Simulation summary

## Pt8Ru8VSc15 (F-43m), NM calculation
r2SCAN results
mass per unit volume: 9.65 g/cc
energy of cohesion: 5.99 eV/atom
N(EF): 0.451 per eV per atom

## LaCsO2 (P6_3/mmc)
r²SCAN+rVV10 results
mass per unit volume: 6.06 g/cc
energy relative to competing phases: -82 meV per atom
energy of cohesion: 5.53 eV/atom

## Hf2CN (R-3m)
r2SCAN results
elongation of the equilibrium crystal habit: 1
flatness of the Wulff construction: 1
Wulff area fraction of the main facet family: 99 %
weighted surface energy γ̄ (Wulff shape): 1.74 J/m2
nanoparticle formation energy (size 5 nm): -1.365 eV/atom
particle sphericity from the Wulff construction: 0.81

## VBa2Se4 (P2_1/m)
HSE06 results
calculated direct band gap: 1.71 eV
calculated band gap in the presence of spin-orbit coupling: 1.68 eV

## AlZn2CuNb2 (Cmcm)
r2SCAN results
formation energy per atom: -0.29 eV/atom

## TaCu2RbTe4 (Ama2)
r²SCAN+rVV10 results
formation energy per atom: -0.53 eV/atom

## anatase-type ZrO2, (101) facet
r2SCAN results
surface energy γ: 0.97 J/m2
measured: ZrO2 (amorphous): mean surface energy = 0.7 J/m² (surface enthalpy, derived from experimental data)

## BiAl8Zn8As7S8 (Cm)
r²SCANh results
volume: 21.7 Å^3/atom

## CsWS3 (C2/m), (110) surface
r²SCAN+rVV10 results
remark: perhaps lowered by a distortion
surface energy γ: 0.18 J/m2

## AlPoAt (Pnma), beryllium on the aluminum site (BeAl)
r²SCAN+rVV10 results
width of the acceptor-related luminescence band at room temperature: 0.27 eV

## As2OS2 (P2_1/c), (010) facet, against: water
band alignment (HSE06, as a correction to r²SCAN+rVV10) results
energy difference EC − E(H⁺/H₂) at pH 7 (HSE06, vacuum scale): 0.87 eV
OER driving force of photogenerated holes at pH 7 from HSE06: 1.16 eV
limiting overpotential available for splitting neutral water on the most stable crystal face at the HSE06 level: 0.87 eV

## Na2BaBi3TcO13 (P-3)
vdW-DF-cx results
mass per unit volume: 5.74 g/cc
energy relative to competing phases: 19 meV per atom

## Lu2SeS2 (P3121)
r²SCAN+rVV10 results
compression modulus: 79 GPa

## AlMgLa3S7 (P6_3)
r²SCAN+rVV10 results
compression modulus: 64 GPa

## Cs2C2O4 (Pbam)
HSE06 results
calculated direct band gap: 4.95 eV

## SiB31P32 (P-43m), interstitial H
r²SCAN+rVV10 results
Eb of one added H atom: -1.28 eV
ΔV on adding one H atom: 3.8 Å3
M_tot(host cell + one H atom) − M_tot(host cell): 0.00 Bohr magnetons

## UO2(SO4) (C2/m)
r²SCAN+rVV10 results
calculated ΔE (lowest direct gap − fundamental gap, free-standing 1L): 0.00 eV
monolayer ionization potential: 8.90 eV
vacuum potential step across an isolated monolayer: 0.00 eV
calculated bulk-to-monolayer band-gap widening: 0.22 eV
2D magnetization M2D of a freestanding layer: 0 μB per nm²

## PdSeS (P2_12_12_1)
HSE06 results
calculated direct band gap: 1.54 eV
calculated band gap in the presence of spin-orbit coupling: 0.81 eV
measured: PdSeS (PdS2 type): band gap = 0.65 eV; PdSeS (alloy, Pbca): band gap = 0.65 eV

## Hf2Sc8N9 (P-1), oxygen dissolved at low concentration
r2SCAN results
E_sol(O_N): -6.46 eV
heat of solution of oxygen on the nitrogen sublattice at the solubility limit: 0.55 eV
O_N defect relaxation volume ΔV_rel: -0.7 Å3

## Nb3Rh2B4 (Immm), (121) surface
r2SCAN results
surface energy γ: 2.48 J/m2

## HfLi2Rb2Te4 (C222)
r²SCAN+rVV10 results
mass per unit volume: 4.61 g/cc
energy relative to competing phases: 2 meV per atom
energy of cohesion: 3.58 eV/atom

## La2Pd3Ge5 (Ibam)
r2SCAN results
compression modulus: 106 GPa

## RhNiMg2As2 (P-4m2)
r2SCAN results
compression modulus: 108 GPa

## pyrochlore AgSbO3, (111) facet
r2SCAN results
remark: may be polar
surface energy γ: 1.19 J/m2